Simulation summary

GW (G₀W₀@PBE) gives AlB2N4Sc (P3m1, #156) ((1,1) superlattice) a calculated Eg of 3.13 eV.
PBE+D3(BJ) predicts that a sheet of InGaSe2 (two layers, turned 180°, Se over Se) has a calculated Eg of 1.21 eV.
LDA (VWN) predicts that a two-dimensional crystal of vanadium ditelluride (VTe2) (two stacked monolayers, same orientation, tellurium above deeper-lying tellurium) has a calculated Eg of 0.00 eV.
HSE06+D3(BJ) predicts that a two-dimensional crystal of bismuth sulfide (Bi2S3) (two monolayers stacked with a 180° twist, sulfur above sulfur) has a calculated Eg of 1.56 eV.
r²SCAN+D3(BJ) gives a two-dimensional crystal of tin disulfide (SnS2) (two monolayers in the same orientation, sulfur above sulfur) a calculated Eg of 1.88 eV.
mBJ gives InAlN2 (Pmc21) a calculated Eg of 2.36 eV. Experimentally, Al0.5In0.5N (alloy, wurtzite, P63mc) has an optical gap of 2.56 eV (film, sputtered on sapphire, degenerate n-type 10^20-10^21 cm-3, Burstein-Moss shifted).
rev-vdW-DF2 predicts that 2H-tungsten diselenide (P63/mmc, #194) has a calculated Eg of 0.99 eV. When it is measured, the band gap is 1.2 eV (2H).
DFT-HSE06 predicts that AlGa2InSb4 (P3m1, #156) ((1,1) superlattice) has a calculated Eg of 0.00 eV.
PBE0@PBE gives Li2NbO7SrTa (P4/mmm, #123) ((2,2) superlattice) a calculated Eg of 4.23 eV.
DFT-HSE06 gives a two-dimensional crystal of Ga2SSe (double layer, interlayer rotation 180°, Se at the S top site) a calculated Eg of 2.72 eV.
DFT-PBEsol gives CsAgO (Cmcm) a calculated Eg of 1.43 eV.
DFT-r2SCAN gives CuPt (P4/mmm, #123) ((1,1) superlattice) a calculated Eg of 0.00 eV.
DFT-HSE06 predicts that a two-dimensional crystal of molybdenum disulfide (MoS2) (two monolayers stacked with a 180° twist, sulfur above sulfur) has a calculated Eg of 2.13 eV.
HSEsol gives a two-dimensional crystal of BiSbSe2Te (bilayer, parallel stacking, Se over Te) a calculated Eg of 0.88 eV.
DFT-HSE06 predicts that a two-dimensional crystal of GeI2LaLu (bilayer, parallel stacking, I over Lu) (remark: doubtful: the run may have ended in a false, metastable or unconverged electronic or spin state) has a calculated Eg of 0.52 eV.
DFT (LDA) predicts that Sn4SSe3 (Pm) has a calculated Eg of 0.52 eV. Measurements on Sn4SSe3 (alloy, Pnma) find a band gap of 0.94 eV (300 K).
revPBE predicts that AsInLi2 (P4/mmm, #123) has a calculated Eg of 0.00 eV.
HSE06@PBE gives a two-dimensional crystal of SSeW (untwisted bilayer, Se facing a hollow of the other layer) a calculated Eg of 1.57 eV.
PBE+D3 predicts that a sheet of InGaS2 has a calculated Eg of 2.02 eV.
DFT (LDA) gives AuSn2Sb2 (Aea2) (1 + 1 superlattice) a calculated Eg of 0.00 eV.
mBJ predicts that GeHfO8Si2 (Imm2, #44) ((1,1) superlattice) has a calculated Eg of 4.59 eV.
HSE06@PBE predicts that Ca2Mg2As2IBr (Pmm2) (2 + 2 superlattice) has a calculated Eg of 1.70 eV.
HSEsol gives a two-dimensional crystal of SSeSn (double layer, interlayer rotation 180°, Se at the Sn top site) a calculated Eg of 1.33 eV.
WC gives TiPd2NiSi4 (Pm) a calculated Eg of 0.00 eV.
HSE06@PBE predicts that In2AlGaN4 (I-4) (1 + 1 superlattice) has a calculated Eg of 1.88 eV.
DFT-PBE predicts that PtRh (P4/nmm, #129) ((2,2) superlattice) has a calculated Eg of 0.00 eV.
DFT-r2SCAN predicts that CuAu-ordered Ga2SbAs (P-4m2) (1 + 1 superlattice) has a calculated Eg of 0.24 eV. In experiments on GaAs0.5Sb0.5 (alloy, F-43m), the band gap is 0.81 eV.
DFT-HSE06 predicts that a two-dimensional crystal of Bi2SeTe2 has a calculated Eg of 1.44 eV.
LDA+SOC predicts that LaCo2Ge2 (I4/mmm) has a calculated Eg of 0.00 eV.
B3LYP predicts that WMoSe4 (P-6m2) has a calculated Eg of 1.74 eV. In the lab, Mo0.5W0.5Se2 (monolayer, P63/mmc) shows an optical gap of 1.57 eV (monolayer, 300 K, photoluminescence).
DFT-r2SCAN gives SSn2Te (Pm, #6) a calculated Eg of 0.33 eV.
DFT-PBEsol predicts that GeSi2Sn (Pmm2, #25) ((1,1) superlattice) has a calculated Eg of 0.00 eV.